CsBa₇Sc₄Nb₄O₂₄ (space group P4̄3m) / r2SCAN meta-GGA / volume: 14.1 Å³ per atom
SnGe7 (space group P-43m) / r2SCAN meta-GGA / volume: 24.3 Å³ per atom
MgCuBi (space group F-43m) / HSE06+D3 / volume: 20.2 Å³ per atom
KTlTa₂Te₂O₁₂ (space group Imm2) / HSE06 hybrid DFT / volume: 15.0 Å³ per atom
CaV₂O₆ (space group R3̄) / r2SCAN meta-GGA / volume: 13.6 Å³ per atom
CsNi₂₀N₄ (space group P4/mmm) / r2SCAN meta-GGA / volume: 13.1 Å³ per atom
FeB-type LaSi / r2SCAN meta-GGA / volume: 25.9 Å³ per atom; vs experimental value: volume 25.16 Å³/atom (diffraction)
ordered AlAs₀.₀₆₂₅P₀.₉₃₇₅ (space group P2/m) / r2SCAN meta-GGA / volume: 20.8 Å³ per atom
TaGe₂ (space group P6₂22) / r2SCAN meta-GGA / volume: 16.0 Å³ per atom; vs experimental value: volume 15.79 Å³/atom (diffraction)
Pb₁₅GdGeS₁₅ (space group I4mm) / r2SCAN meta-GGA / volume: 26.6 Å³ per atom
Zr2Tl2C (space group P-3m1) / r2SCAN meta-GGA / volume: 20.0 Å³ per atom
BaH₂ (space group Fm3̄m) / HSEsol / volume: 20.4 Å³ per atom; vs experimental value: BaH2 (Pnma): volume 18.54 Å³/atom (diffraction)
Er2V2O7 (space group Fd-3m) / HSE06 hybrid DFT / volume: 11.1 Å³ per atom
ordered Ga₀.₇₅Al₁.₂₅O₃ (space group R3) / r2SCAN meta-GGA / volume: 8.9 Å³ per atom
HfTa₂SiB₄ (space group P6̄m2) / DFT (PBEsol) / volume: 11.0 Å³ per atom
CsTh₅Rh₁₆Ge₁₀As₄ (space group P4/mmm) / r2SCAN meta-GGA / volume: 18.5 Å³ per atom